Simulation summary

* SrYAl4 (I-4m2): DFT (r2SCAN) formation energy per atom -0.32 eV atom⁻¹
* ScNb2Si (P4/mmm), cell parameters taken from ScNb2Al: DFT (r2SCAN) ρ × λ parallel to the c axis 14.03 10⁻¹⁶ Ω m²
* MgLa2 (Cmcm): DFT (r2SCAN) (remark: without LO-TO splitting) maximum zone-center phonon frequency (no LO-TO splitting) 198 cm-1
* Ti5CN4 (P-6m2): DFT (r2SCAN) formation energy per atom -1.34 eV atom⁻¹
* Hf3CN2 (Immm): hybrid DFT (HSE06) theoretical band gap E_g 0.00 eV
* ordered BeZn0.5Cd0.5Se2 (I-4): HISS theoretical smallest valence-to-conduction band gap at the same k-point 3.703 eV
* NbMo (Cmmm): PET-OMAD-S (machine-learned potential) G_H 58.84 GPa, isotropic Young's modulus in the Voigt–Reuss–Hill (VRH) scheme 160.9 GPa, Poisson's ratio (Voigt–Reuss–Hill average) 0.367, polycrystalline P-wave velocity 5.404 km/s, transverse sound velocity v_t of the polycrystalline aggregate 2.474 km/s, Debye temperature from elastic constants 327.3 K [expt.: Nb0.5Mo0.5 (alloy, bcc, Im-3m): Debye temperature 380 K (calorimetric)]
* MgGa2GeN4 (Pmm2): DFT-LDA average electron effective mass 0.20 m_e
* ordered CdS0.2Se0.6Te0.2 (R3m), -2.4% strain applied along the [11-20] axis: PET-MAD-S 1.6 (machine-learned potential) frequency of the lowest Γ-point optical mode (negative values denote imaginary frequencies) 22.29 cm-1
* LiO (P42/mnm): DFT-LDA theoretical smallest valence-to-conduction band gap at the same k-point 3.592 eV [expt.: LiO (P63/mmc): optical gap 3.0 eV (powder, 295 K, UV/Vis diffuse reflectance)]
* SrSnSO6 (P312): PBEsol+D3(BJ) average electron effective mass 0.43 m_e
* Nb2VW (Fm-3m): DFT-LDA atomic volume 15.7 Å3/atom
* TiNi2 (Fd-3m): DFT (PBEsol) (remark: without LO-TO splitting) maximum zone-center phonon frequency (no LO-TO splitting) 420 cm-1
* AuSn2Sb (R-3m), +1% equibiaxial strain in (0001): SCAN+rVV10 electronic DOS in a window of about ±0.2 eV centered on the Fermi energy 0.474 states/eV per atom, mean Fermi speed 9.369 10⁵ m/s, strain energy per atom 1.185 meV/atom, average in-plane normal stress (+ tensile, − compressive) 0.535 GPa
* Nb8In (Fmmm): r2SCAN+D3(BJ) electronic DOS in a window of about ±0.2 eV centered on the Fermi energy 0.919 states/eV per atom
* BaSrMgAs2 (Cmc21): SG4 frequency of the lowest Γ-point optical mode (negative values denote imaginary frequencies) 62.80 cm-1